Simulation summary

Compound, Symmetry, Case, experimental value, Functional, Result
ReLu4Te2, I4/mcm, -, -, PBEsol, E_form -0.76 eV/atom
RbNa2Nb3O9, P6mm, -, -, "r2SCAN, of the electrons alone, at long wavelengths", birefringence Δn 0.220; real part of the refractive index 2.082
Cd2RuH6, R-3, -, -, r2SCAN+rVV10, density 6.76 g/cm³; decomposition energy ΔEd (compound minus competing phases) -21 meV/atom; atomization energy per atom 2.62 eV/atom
TlRbI2, P4/mmm, -, -, r2SCAN+rVV10, magnetization M 0.00 Bohr magnetons per atom
tetragonal TiPbO3, -, -, -, perturbation theory for the dielectric response (r2SCAN), high-frequency relative permittivity used in polaron modelling 6.37
BaLiCl3, Cmcm, -, -, r2SCAN, magnetization M 0.00 Bohr magnetons per atom
TaNdO4, C2/c, -, -, r2SCAN, E_form -3.50 eV/atom
LaBaNaI3Br3, P-6, -, -, r2SCAN+rVV10, E_form -2.04 eV/atom
HgBa2As2, Pmmn, -, -, r2SCAN, E_form -1.08 eV/atom
NaCa3SbO6, C2, -, -, r2SCAN, E_form -2.49 eV/atom
OsO2Cl, P4/mmm, "wavelength: 633, thickness: 20", -, PBEsol, lowest of the three principal plasma energies 6.51 eV; optical reflectance for 633 nm light 75 %; −Re(ε)/Im(ε) at a wavelength of 633 nm 2.85; CIE 1976 lightness (L*) 88; color coordinate a* -2; b* (yellowness/blueness) 8
K16O9, Immm, -, -, r2SCAN, magnetization M 0.00 Bohr magnetons per atom
In4Te5, P-3m1, -, -, r2SCAN+rVV10, width of the energy window where the principal components of Re ε differ in sign 0.35 eV; C* value in CIELAB colour space 7; CIE 1976 lightness (L*) 72; color coordinate a* 0.00; b* (yellowness/blueness) -7; lowest of the three principal plasma energies 1.71 eV
Pb7Cs, R-3m, -, -, PBEsol, calculated energy band gap 0.00 eV
K2Te3, C2/c, -, K2Te3 (Pnma): volume = 38.32 Å³/atom (diffraction), r2SCAN, V/N 38.3 Å3/atom
LuNa3F6, Cm, -, -, r2SCAN+rVV10, min. optical phonon freq. (Γ point) 67 1/cm; max. Gamma-point phonon frequency (incl. LO/TO splitting) 459 1/cm